Calculated properties

[PBEsol, at 300 K with vibrations] spinel MgSc₂S₄: PBEsol volume at 300 K including vibrational effects = 21.35 Å³/atom [experiment: volume 21.43 Å³/atom (diffraction)]
[PBEsol, at 300 K with vibrations] TbScW2C3 [Cm]: PBEsol volume at 300 K including vibrational effects = 13.80 Å³/atom
[PBEsol, at 300 K with vibrations] Th₃GeC [Cmcm]: PBEsol volume at 300 K including vibrational effects = 23.58 Å³/atom
[PBEsol, at 300 K with vibrations] Heusler LiPd2Ga [Fm-3m]: PBEsol volume at 300 K including vibrational effects = 13.48 Å³/atom
[PBEsol, at 300 K with vibrations] NbSb₂ [C2/m]: PBEsol volume at 300 K including vibrational effects = 22.34 Å³/atom [experiment: volume 22.25 Å³/atom (130 K, diffraction)]
[PBEsol, at 300 K with vibrations] cubic antiperovskite Ni₃ZnN: PBEsol volume at 300 K including vibrational effects = 10.34 Å³/atom
[PBEsol, at 300 K with vibrations] zinc-blende MgSe [F-43m]: PBEsol volume at 300 K including vibrational effects = 26.33 Å³/atom
[PBEsol, at 300 K with vibrations] NbSiP [P4/nmm]: PBEsol volume at 300 K including vibrational effects = 14.97 Å³/atom
[PBEsol, at 300 K with vibrations] Ti3B4 [Immm]: PBEsol volume at 300 K including vibrational effects = 9.61 Å³/atom
[PBEsol, at 300 K with vibrations] YPt₄Ge₁₂ [Im3̄]: PBEsol volume at 300 K including vibrational effects = 18.92 Å³/atom
[PBEsol, at 300 K with vibrations] Al₃Ge₅Si₂As₂ [P4̄m2]: PBEsol volume at 300 K including vibrational effects = 22.57 Å³/atom
[PBEsol, at 300 K with vibrations] Cu2P [Fm-3m]: PBEsol volume at 300 K including vibrational effects = 13.41 Å³/atom
[PBEsol, at 300 K with vibrations] AgZn₇ [Fm3̄m]: PBEsol volume at 300 K including vibrational effects = 14.71 Å³/atom
[PBEsol, at 300 K with vibrations] CaLaAlO₄ [I4mm]: PBEsol volume at 300 K including vibrational effects = 12.11 Å³/atom
[PBEsol, at 300 K with vibrations] TaB [Pnma]: PBEsol volume at 300 K including vibrational effects = 11.20 Å³/atom [experiment: TaB (Cmcm): volume 11.21 Å³/atom (diffraction)]
[PBEsol, at 300 K with vibrations] Y2PaC2H3 [R-3m]: PBEsol volume at 300 K including vibrational effects = 12.35 Å³/atom
[PBEsol, at 300 K with vibrations] La₅Ru₃Al₂ [I2₁3]: PBEsol volume at 300 K including vibrational effects = 23.91 Å³/atom
[PBEsol, at 300 K with vibrations] LaAg(CO₃)₂ [R3]: PBEsol volume at 300 K including vibrational effects = 12.48 Å³/atom
[PBEsol, at 300 K with vibrations] NaTmTl₄Pb₂ [I4/mmm]: PBEsol volume at 300 K including vibrational effects = 27.21 Å³/atom
[PBEsol, at 300 K with vibrations] La₂Al₂I [P6₃/mmc]: PBEsol volume at 300 K including vibrational effects = 28.76 Å³/atom [experiment: volume 29.14 Å³/atom (diffraction)]
[PBEsol, at 300 K with vibrations] MgIn [P4/mmm]: PBEsol volume at 300 K including vibrational effects = 23.05 Å³/atom [experiment: volume 23.03 Å³/atom (diffraction)]
[PBEsol, at 300 K with vibrations] YRhB₄ [Cmmm]: PBEsol volume at 300 K including vibrational effects = 10.09 Å³/atom
[PBEsol, at 300 K with vibrations] NaPdIn₄ [Pmma]: PBEsol volume at 300 K including vibrational effects = 23.41 Å³/atom
[PBEsol, at 300 K with vibrations] YB₂C [Pmma]: PBEsol volume at 300 K including vibrational effects = 11.05 Å³/atom
[PBEsol, at 300 K with vibrations] Yb3Mg [Pm-3m]: PBEsol volume at 300 K including vibrational effects = 30.67 Å³/atom
[PBEsol, at 300 K with vibrations] ScMg₄Rh₆P₆ [Im3̄m]: PBEsol volume at 300 K including vibrational effects = 15.09 Å³/atom
[PBEsol, at 300 K with vibrations] Ag₆ZnGa [Fm3̄m]: PBEsol volume at 300 K including vibrational effects = 16.51 Å³/atom
[PBEsol, at 300 K with vibrations] Zr5CdPb3 [P63/mcm]: PBEsol volume at 300 K including vibrational effects = 22.28 Å³/atom
[PBEsol, at 300 K with vibrations] Ti₂MoAl [Fm3̄m]: PBEsol volume at 300 K including vibrational effects = 15.66 Å³/atom
[PBEsol, at 300 K with vibrations] ZrGe [Fm3̄m]: PBEsol volume at 300 K including vibrational effects = 19.97 Å³/atom
[PBEsol, at 300 K with vibrations] NbBeSi [P6₃/mmc]: PBEsol volume at 300 K including vibrational effects = 12.85 Å³/atom
[PBEsol, at 300 K with vibrations] LiTb₂CdPb₂ [P3m1]: PBEsol volume at 300 K including vibrational effects = 24.69 Å³/atom